| formula | symmetry | system | method | remark | result | experiment |
|---|---|---|---|---|---|---|
| URhSn5 | No. 123 | - | PBEsol | - | N(E) within ~0.2 eV of E_F 1.437 states/eV per atom; spin polarization ratio near the Fermi energy 54.78 %; largest local magnetic moment (spin contribution) 2.142 μ_B | - |
| BaCuO2 | Cmmm | +1.6% uniaxial strain along [010] | BEEF-vdW | - | strain energy E_s 2.353 meV/atom; uniaxial tensile stress (negative in compression) 3.029 GPa | - |
| As2STe2 | No. 10 | - | BEEF-vdW | - | mean atomic volume 27.6 A^3/atom | - |
| Ir2InB | No. 63 | +1% [010] uniaxial strain | LDA | doubtful: the average over energy may be far from the value at the Fermi level itself, and can even change the other way | N(E) within ~0.2 eV of E_F 0.322 states/eV per atom | - |
| MgVF6 | No. 12 | 56% unlike-species pairs, C2/m ordering | HISS | - | theoretical band gap 3.92 eV | - |
| Fe3Ni | No. 10 | - | HSE06 | - | magnetic moment 2.34 μB per atom | - |
| Au6Pd2Sn3Sb | No. 25 | at the lattice parameters of Ni6Pd2Sn3Sb | PBEsol | - | N(E) within ~0.4 eV of E_F 0.350 states/eV per atom | - |
| Ir6LiAl5 | No. 65 | +0.5% [001] uniaxial strain | r2SCAN | - | longest Li–neighbour distance in the first coordination sphere 2.587 Å; average strain perpendicular to the loading direction -0.127 % | - |
| AsNiO3 | No. 62 | - | PBEsol+DMFT | not the ground state | highest long-lived on-site d-electron moment in the paramagnetic (PM) phase 1.807 μ_B; maximum equal-time d-shell moment 1.868 μ_B | - |
| NbCoSi | No. 216 | at the lattice parameters of MoCoSi | SevenNet-l3i5 (machine-learned potential) | without LO-TO splitting | top zone-centre optical mode 321 cm-1 | - |
| Sn3As4 | No. 215 | at 2 gigapascals | MACE-MPA-0+D3(BJ) (machine-learned potential) | - | lowest zone-center optical phonon frequency (negative if imaginary) 48.57 cm-1 | - |
| TiAl2 | Cmcm | on the lattice of TiSi2 | LDA | - | N(E) within ~0.2 eV of E_F 0.536 states/eV per atom | - |
| Zn5Ir6Al | No. 71 | - | vdW-DF | - | N(E) within ~0.4 eV of E_F 0.694 states/eV per atom | - |
| CaRhIn | No. 62 | - | r2SCAN | - | lattice constant a 7.274 Å; b lattice parameter 4.364 Å; unit cell dimension c 8.240 Å; D_calc 6.547 g/cc; average nearest-neighbor distance 2.843 Å | a = 7.3, b = 4.331, c = 8.288 Å (cell quoted from ICSD entry 410841, on the paper's own axes) |
| Ga6AlSb3As4 | No. 44 | - | r2SCAN | - | electron band mass 0.04 m₀ | - |
| Ta2MoCrN4 | P-6m2 | - | TM | - | N(E) within ~0.2 eV of E_F 0.456 states/eV per atom | - |